Q: What does MACE-MPA-0 (machine-learned potential) give for ordered PdGe0.5Si0.5 (Pmc2_1)?
A: The modulus of rigidity (Hill average) is 49.76 GPa, the VRH-averaged elastic modulus E is 131.6 GPa, the Poisson's ratio νH in the Hill approximation is 0.322, the longitudinal wave velocity of the polycrystalline aggregate is 4.757 km/s, the transverse acoustic velocity vT in polycrystalline form is 2.436 km/s and the Debye temperature from elastic constants is 325.7 K.

Q: What does PBEsol give for Rb3Al2GaBi3H3 (R3) (under uniaxial strain of +3% in the [1-100] direction)?
A: The strain energy is 3.302 meV/atom and the uniaxial stress σ (positive in tension) is 1.272 GPa.

Task: estimate the HSEsol result for TiAu5 (Cmmm) (under 15 GPa pressure).
Answer: theoretical energy gap 0.00 eV

Q: What does r2SCAN+rVV10 give for SnIn4Te7 (P-3m1) (remark: without LO-TO splitting)?
A: The ω_max(Γ) is 158 cm⁻¹.

Task: estimate the r2SCAN result for cubic pyrochlore calcium pyrotantalate (under uniaxial strain of -3% in the [111] direction).
Answer: theoretical minimum vertical band gap 2.720 eV

When Ar (Fm-3m) at ambient pressure is measured, the band gap is 14.16 eV (limit of the j=3/2 exciton series).
Task: estimate the r2SCAN+D3(BJ) result for hcp argon (under 2 GPa pressure).
Answer: theoretical minimum vertical band gap 9.932 eV

Q: What does LDA give for KCl2F (P4/mmm) (same cell size and shape as RbCl2F)?
A: The εs is 16.1.

Q: What does PBEsol give for Ni2C (I4/mcm) (under 8 GPa pressure)?
A: The V/N is 8.2 A^3/atom.

Task: estimate the PBEsol result for BeCuAgSiS4 (I-4).
Answer: V/N 17.4 A^3/atom

Task: estimate the HSE06 result for RuPt2AuAl2 (P-4m2).
Answer: V/N 17.4 A^3/atom

Q: What does HSE06 give for ordered Ge2.5Sn1.5C3 (Cm)?
A: The V/N is 16.2 A^3/atom.

Task: estimate the PBEsol result for PdAgSn4 (P4/mmm).
Answer: phonon contribution to the basal-plane electrical resistivity at room temperature 17.52 uOhm cm, e-ph resistivity at room temperature (I ∥ c) 14.05 uOhm cm, λ 0.577 and electron mean free path at room temperature 7.671 nm